Task: estimate the HISS result for SrZnSi (space group P63/mmc) (on the lattice of BaZnSi).
Answer: wavenumber of the lowest-lying optical phonon at the Brillouin zone centre (negative if imaginary) 68.96 1/cm

Q: What does r2SCAN+D3(BJ) give for HfK2TeO6 (space group Fm-3m) (uniaxial strain ε = -1.2% along [001])?
A: The volume is 12.6 Å³/atom.

Q: What does HSE06 give for Ti5Co (space group P4/mmm)?
A: The volume is 16.1 Å³/atom.

Task: estimate the r2SCAN+rVV10 result for Cu4Au (space group I4/m).
Answer: heat of formation -0.02 eV per atom

Q: What does MACE-MPA-0 (machine-learned potential) give for HgSr2O3 (space group R-3m)?
A: The C44 is 11.71 GPa and the polycrystalline Poisson's ratio ν (Hill average) is 0.343.

Q: What does r2SCAN give for GaAl2InBAs5 (space group Cm) (+1% equibiaxial strain in (001))?
A: The volume is 22.0 Å³/atom.

Q: What does HISS give for Hf2RhZn (space group P4/mmm)?
A: The near-Fermi-level density of states (DOS, window half-width ≈ 0.2 eV) is 0.423 states/eV per atom and the mean magnitude of the group velocity on the Fermi surface is 5.529 10⁵ m/s.

Task: estimate the rVV10 result for WF3 (space group C2/m) (+2.4% biaxial strain in the (001) plane, other dimensions held).
Answer: theoretical E_gap 0.53 eV

Q: What does optB88-vdW give for C5H3ClN2O2 (space group P1)?
A: The theoretical E_gap is 2.12 eV.

Measurements on Zr2La2O7 (Fd-3m) find a = 10.793 Å (298 K) and a density of 5.94 g/cm³.
Q: What does HSE06 give for pyrochlore-type Zr2La2O7?
A: The a-axis length is 10.78 Å, the D_calc is 6.064 g/cm3 and the avg. NN distance r_NN is 2.163 Å.

Task: estimate the SG4 result for SiSSe (space group Ima2) (at 4 gigapascals).
Answer: theoretical minimum direct energy gap 2.297 eV

Task: estimate the HSE06 result for ScGaAl2N4 (space group Cmmm) (at 4 GPa).
Answer: theoretical E_gap 3.47 eV

Q: What does r2SCAN give for Ag2RuSc3 (space group P4/mmm) (uniaxial strain ε = +2% along [001]) (remark: without LO-TO splitting)?
A: The top zone-centre optical mode is 286 1/cm.

Task: estimate the PBEsol result for CoZn3N (space group P4/mmm).
Answer: near-Fermi-level density of states (DOS, window half-width ≈ 0.4 eV) 0.429 states/eV per atom, DOS spin polarization near E_F -7.80 %, highest zone-center phonon frequency of the computed cell 786.4 1/cm and maximum site-projected spin moment 0.554 μB

In the lab, NbScO4 (P2/c) shows an optical gap of 4.8 eV (from a fit with excitons, not a Tauc plot, at room temperature, by diffuse reflectance, on a powder).
Q: What does HISS give for NbScO4 (space group Pnc2) (in the unit cell of AlNbO4)?
A: The theoretical minimum direct energy gap is 5.572 eV.

Q: What does r2SCAN give for PdHf5 (space group P4/mmm)?
A: The a-axis length is 3.178 Å, the unit cell dimension c is 12.41 Å, the D_calc is 13.24 g/cm3 and the avg. NN distance r_NN is 3.005 Å.

Q: What does rVV10 give for Mo3SSe4Te (space group Cm) (remark: doubtful)?
A: The CBM effective mass is 0.69 m_0.

Task: estimate the r2SCAN result for AuK5P2 (space group R-3m) (remark: without LO-TO splitting).
Answer: top zone-centre optical mode 309 1/cm

Q: What does HSE06 give for ZnZr2 (space group P6_3/mmc)?
A: The theoretical E_gap is 0.00 eV.

Q: What does r2SCAN give for SnZr2S6 (space group C2/m)?
A: The theoretical minimum direct energy gap is 1.455 eV.

Task: estimate the MGGAC result for ZnIn2SnP4 (space group I-42m).
Answer: CBM effective mass 0.14 m_0

Q: What does PBEsol give for NiLaMgSi2 (space group I-4m2) (in the unit cell of MgLaPdSi2)?
A: The phonon contribution to the basal-plane electrical resistivity at 300 K is 17.80 μΩ·cm, the e-ph resistivity at 300 K (I ∥ c) is 27.58 μΩ·cm, the electron-phonon coupling parameter is 0.214 and the electron mean free path at 300 K is 11.69 nm.

Q: What does AM05 give for GaPSSe3 (space group P1) (+1% biaxial strain in the (001) plane)?
A: The volume is 26.1 Å³/atom.

Experiment gives Pt3Zn (Pm-3m) a volume of 14.75 Å³/atom (diffraction).
Task: estimate the TM result for L12 Pt3Zn.
Answer: volume 14.5 Å³/atom